r2SCAN+rVV10 shifted to the HSE06 gap gives rhombohedral Rb3Tl3CdBr8 in No. 166 a zero-frequency electronic refractive index of 1.83, an ion-clamped dielectric constant of 3.34, an index of refraction n for 589 nm light of 1.88, a long-wavelength refractive-index anisotropy of 0.024, an optical birefringence at 589 nm of 0.029 and a V-number of 22. r2SCAN+U+rVV10 shifted to the HSE06 gap gives monoclinic NiSeO2 in No. 5 a zero-frequency electronic refractive index of 2.39, an ion-clamped dielectric constant of 5.70, an index of refraction n for 589 nm light of 2.73, a long-wavelength refractive-index anisotropy of 0.251, an optical birefringence at 589 nm of 0.447 and a threshold energy for direct absorption of 1 per micrometer of 2.45 eV. r2SCAN+U+rVV10 shifted to the HSE06 gap gives CrSn2F6 in C2/c a zero-frequency electronic refractive index of 1.83, an ion-clamped dielectric constant of 3.35, an index of refraction n for 589 nm light of 1.88, a long-wavelength refractive-index anisotropy of 0.048, an optical birefringence at 589 nm of 0.056 and a V-number of 21. r2SCAN+rVV10 shifted to the HSE06 gap predicts that C10H10N2S6 in P-1 has a zero-frequency electronic refractive index of 2.43, an ion-clamped dielectric constant of 5.92, an index of refraction n for 589 nm light of 2.23, a long-wavelength refractive-index anisotropy of 1.180, an optical birefringence at 589 nm of 0.706 and a threshold energy for direct absorption of 1 per micrometer of 1.34 eV. r2SCAN shifted to the HSE06 gap gives hexagonal potassium strontium carbonate fluoride in No. 187 a zero-frequency electronic refractive index of 1.51, an ion-clamped dielectric constant of 2.29, an index of refraction n for 589 nm light of 1.52, a long-wavelength refractive-index anisotropy of 0.096, an optical birefringence at 589 nm of 0.101 and a V-number of 73. Experiment gives KSr(CO3)F (P-6m2) a size of the birefringence of 0.1049 (at 1064 nm, refractive indices measured at five wavelengths). r2SCAN+rVV10 shifted to the HSE06 gap gives orthorhombic CsP5 in No. 26 a zero-frequency electronic refractive index of 2.67, an ion-clamped dielectric constant of 7.12, an index of refraction n for 589 nm light of 3.11, a long-wavelength refractive-index anisotropy of 0.284, an optical birefringence at 589 nm of 0.763 and a threshold energy for direct absorption of 1 per micrometer of 2.13 eV. r2SCAN shifted to the HSE06 gap predicts that monoclinic Lu11Y5O24 in No. 5 has a zero-frequency electronic refractive index of 1.92, an ion-clamped dielectric constant of 3.67, an index of refraction n for 589 nm light of 1.94, a long-wavelength refractive-index anisotropy of 0.001, an optical birefringence at 589 nm of 0.001 and a V-number of 48. r2SCAN+U+rVV10 shifted to the HSE06 gap gives tetragonal LiTlMnBr4 in No. 82 a zero-frequency electronic refractive index of 1.89, an ion-clamped dielectric constant of 3.56, an index of refraction n for 589 nm light of 1.94, a long-wavelength refractive-index anisotropy of 0.068, an optical birefringence at 589 nm of 0.074 and a V-number of 23. r2SCAN shifted to the HSE06 gap predicts that cubic zirconium pyrophosphate in No. 205 has a zero-frequency electronic refractive index of 1.61, an ion-clamped dielectric constant of 2.60, an index of refraction n for 589 nm light of 1.63, a V-number of 48, a threshold energy for direct absorption of 1 per micrometer of 6.70 eV and a computed onset–gap separation (E_onset − E_gap) of 0.20 eV. r2SCAN shifted to the HSE06 gap predicts that tetragonal Sr2CuGe2O7 in No. 113 has a zero-frequency electronic refractive index of 1.69, an ion-clamped dielectric constant of 2.85, an index of refraction n for 589 nm light of 1.71, a long-wavelength refractive-index anisotropy of 0.005, an optical birefringence at 589 nm of 0.012 and a V-number of 41. r2SCAN shifted to the HSE06 gap predicts that trigonal FrGa(SO4)2 in No. 147 has a zero-frequency electronic refractive index of 1.61, an ion-clamped dielectric constant of 2.58, an index of refraction n for 589 nm light of 1.62, a long-wavelength refractive-index anisotropy of 0.009, an optical birefringence at 589 nm of 0.010 and a V-number of 77. r2SCAN+rVV10 shifted to the HSE06 gap predicts that trigonal CsCaPmCl6 in No. 163 has a zero-frequency electronic refractive index of 1.61, an ion-clamped dielectric constant of 2.60, an index of refraction n for 589 nm light of 1.63, a long-wavelength refractive-index anisotropy of 0.006, an optical birefringence at 589 nm of 0.006 and a V-number of 43. r2SCAN shifted to the HSE06 gap + SOC predicts that monoclinic RbPb3Br7 in No. 12 has a zero-frequency electronic refractive index of 2.27, an ion-clamped dielectric constant of 5.13, an index of refraction n for 589 nm light of 2.45, a long-wavelength refractive-index anisotropy of 0.163, an optical birefringence at 589 nm of 0.248 and a V-number of 7.3. r2SCAN+rVV10 shifted to the HSE06 gap predicts that C10H18CoN2O8 in P21/c has a zero-frequency electronic refractive index of 1.60, an ion-clamped dielectric constant of 2.57, an index of refraction n for 589 nm light of 1.62, a long-wavelength refractive-index anisotropy of 0.150, an optical birefringence at 589 nm of 0.161 and a V-number of 41. r2SCAN shifted to the HSE06 gap gives NaMgAlCl6 in P-31c a zero-frequency electronic refractive index of 1.69, an ion-clamped dielectric constant of 2.87, an index of refraction n for 589 nm light of 1.72, a long-wavelength refractive-index anisotropy of 0.014, an optical birefringence at 589 nm of 0.015 and a V-number of 50. r2SCAN shifted to the HSE06 gap predicts that orthorhombic Dy2ZrS5 in No. 62 has a zero-frequency electronic refractive index of 2.81, an ion-clamped dielectric constant of 7.90, an index of refraction n for 589 nm light of 3.06, a long-wavelength refractive-index anisotropy of 0.069, an optical birefringence at 589 nm of 0.106 and a threshold energy for direct absorption of 1 per micrometer of 2.50 eV. r2SCAN+rVV10 shifted to the HSE06 gap predicts that monoclinic C4H4N4O2Zn in No. 14 has a zero-frequency electronic refractive index of 1.68, an ion-clamped dielectric constant of 2.84, an index of refraction n for 589 nm light of 1.70, a long-wavelength refractive-index anisotropy of 0.124, an optical birefringence at 589 nm of 0.130 and a V-number of 53. r2SCAN shifted to the HSE06 gap predicts that monoclinic Na2OsO5(O2) in No. 4 has a zero-frequency electronic refractive index of 1.84, an ion-clamped dielectric constant of 3.39, an index of refraction n for 589 nm light of 1.93, a long-wavelength refractive-index anisotropy of 0.297, an optical birefringence at 589 nm of 0.367 and a V-number of 11. r2SCAN+rVV10 shifted to the HSE06 gap gives C12H12N2O8S in P-1 a zero-frequency electronic refractive index of 1.71, an ion-clamped dielectric constant of 2.94, an index of refraction n for 589 nm light of 1.75, a long-wavelength refractive-index anisotropy of 0.281, an optical birefringence at 589 nm of 0.307 and a V-number of 30. r2SCAN+U shifted to the HSE06 gap gives FeSb(P2O7)2 in Pna21 a zero-frequency electronic refractive index of 1.68, an ion-clamped dielectric constant of 2.83, an index of refraction n for 589 nm light of 1.71, a long-wavelength refractive-index anisotropy of 0.011, an optical birefringence at 589 nm of 0.013 and a V-number of 35. r2SCAN shifted to the HSE06 gap predicts that trigonal SrZrWO6 in No. 163 has a zero-frequency electronic refractive index of 1.99, an ion-clamped dielectric constant of 3.97, an index of refraction n for 589 nm light of 2.04, a long-wavelength refractive-index anisotropy of 0.113, an optical birefringence at 589 nm of 0.124 and a V-number of 29. r2SCAN+rVV10 shifted to the HSE06 gap gives orthorhombic TlLaZnSe3 in No. 63 a zero-frequency electronic refractive index of 2.61, an ion-clamped dielectric constant of 6.84, an index of refraction n for 589 nm light of 2.84, a long-wavelength refractive-index anisotropy of 0.102, an optical birefringence at 589 nm of 0.119 and a threshold energy for direct absorption of 1 per micrometer of 2.65 eV. r2SCAN+rVV10 shifted to the HSE06 gap predicts that monoclinic Na3Pm2TmSe6 in No. 12 has a zero-frequency electronic refractive index of 2.38, an ion-clamped dielectric constant of 5.67, an index of refraction n for 589 nm light of 2.55, a long-wavelength refractive-index anisotropy of 0.138, an optical birefringence at 589 nm of 0.188 and a V-number of 10. r2SCAN+rVV10 shifted to the HSE06 gap gives KAuTe2 in P4/mbm a zero-frequency electronic refractive index of 3.15, an ion-clamped dielectric constant of 9.90, an index of refraction n for 589 nm light of 4.17, a long-wavelength refractive-index anisotropy of 1.015, an optical birefringence at 589 nm of 1.911 and a threshold energy for direct absorption of 1 per micrometer of 1.66 eV. r2SCAN shifted to the HSE06 gap gives AmCmV2O8 in I-4m2 a zero-frequency electronic refractive index of 2.03, an ion-clamped dielectric constant of 4.13, an index of refraction n for 589 nm light of 2.08, a long-wavelength refractive-index anisotropy of 0.139, an optical birefringence at 589 nm of 0.149 and a V-number of 29. r2SCAN shifted to the HSE06 gap predicts that triclinic scandium(III) sulfide in No. 2 has a zero-frequency electronic refractive index of 2.59, an ion-clamped dielectric constant of 6.71, an index of refraction n for 589 nm light of 2.83, a long-wavelength refractive-index anisotropy of 0.051, an optical birefringence at 589 nm of 0.058 and a threshold energy for direct absorption of 1 per micrometer of 2.88 eV. r2SCAN+rVV10 shifted to the HSE06 gap predicts that monoclinic K4CuAgSb2 in No. 12 has a zero-frequency electronic refractive index of 2.59, an ion-clamped dielectric constant of 6.72, an index of refraction n for 589 nm light of 3.24, a long-wavelength refractive-index anisotropy of 0.443, an optical birefringence at 589 nm of 0.756 and a threshold energy for direct absorption of 1 per micrometer of 2.20 eV. r2SCAN+rVV10 shifted to the HSE06 gap gives monoclinic InTaOBr2Cl2 in No. 5 a zero-frequency electronic refractive index of 2.30, an ion-clamped dielectric constant of 5.30, an index of refraction n for 589 nm light of 2.56, a long-wavelength refractive-index anisotropy of 0.247, an optical birefringence at 589 nm of 0.534 and a threshold energy for direct absorption of 1 per micrometer of 2.50 eV. r2SCAN+rVV10 shifted to the HSE06 gap predicts that orthorhombic CsMoO2Cl3 in No. 74 has a zero-frequency electronic refractive index of 1.86, an ion-clamped dielectric constant of 3.45, an index of refraction n for 589 nm light of 1.92, a long-wavelength refractive-index anisotropy of 0.099, an optical birefringence at 589 nm of 0.116 and a V-number of 17. r2SCAN shifted to the HSE06 gap predicts that tetragonal Tl2PdF4 in No. 139 has a zero-frequency electronic refractive index of 1.99, an ion-clamped dielectric constant of 3.94, an index of refraction n for 589 nm light of 2.08, a long-wavelength refractive-index anisotropy of 0.103, an optical birefringence at 589 nm of 0.167 and a V-number of 12. r2SCAN+rVV10 shifted to the HSE06 gap predicts that CsYMgSe3 in Cmcm has a zero-frequency electronic refractive index of 2.18, an ion-clamped dielectric constant of 4.77, an index of refraction n for 589 nm light of 2.30, a long-wavelength refractive-index anisotropy of 0.086, an optical birefringence at 589 nm of 0.116 and a V-number of 14. r2SCAN shifted to the HSE06 gap predicts that NaLi2GaSb2 in Pmc21 has a zero-frequency electronic refractive index of 3.70, an ion-clamped dielectric constant of 13.7, an index of refraction n for 589 nm light of 4.35, a long-wavelength refractive-index anisotropy of 0.334, an optical birefringence at 589 nm of 0.088 and a threshold energy for direct absorption of 1 per micrometer of 0.55 eV.